First-principles data

- δ′-niobium nitride: DFT-LDA mean density of states in a window of roughly ±0.2 eV centred on E_F 0.213 states/eV per atom, mean Fermi velocity ⟨v_F⟩ 4.510 10⁵ m/s
- FeSi-type RuSi [P213], neutral Ru vacancy, 32-atom cell: HSE03 (remark: doubtful: the step to a band edge, which was taken from another method's bands, may not hold here) computed largest eigenvalue gap in the neighborhood of the Fermi level 0.524 eV, computed HOMO-LUMO energy gap ΔE_HL 0.000 eV [observed: undoped RuSi (P213): band gap = 0.26 eV (electrical transport)]
- cubic BaCaSn₂O₆ (barium calcium tin oxide) [No. 225]: SevenNet-0 (machine-learned potential) formation enthalpy -2.16 eV per atom
- orthorhombic In₂AlAs₂Sb [No. 44], neutral As-on-Sb antisite, vs. pure elements, 30 atoms/cell: PET-OMat-S (machine-learned potential) defect formation energy -0.46 eV
- quartz-type germanium dioxide (0001) surface, 11.6 Å slab: DFT-LDA computed direct band gap 3.394 eV [observed: bulk GeO2 (hexagonal, quartz type, P3121): band gap = 6.6 eV]
- orthorhombic CdZn₂S₂Se (100) surface [No. 44], 8.0 Å slab: PBE+D4 (remark: doubtful: it includes the strain energy of another functional's geometry) specific surface energy 0.52 J/m^2
- rhombohedral InAl₄Sb₅ (indium aluminum antimonide) [No. 160], (112̄0)-oriented surface, 8.9 Å slab: GGA-PBE mean nearest-neighbor separation 2.702 angstrom, slab thickness between the outermost nuclei 7.817 angstrom, min. internuclear distance 2.672 angstrom
- Pt2S2SeTe [Pm], Br substituting for Te, 1 in 4: PET-MAD-S 1.6 (machine-learned potential) (remark: doubtful: it includes the strain energy of another functional's geometry) substitution energy E_sub 0.23 eV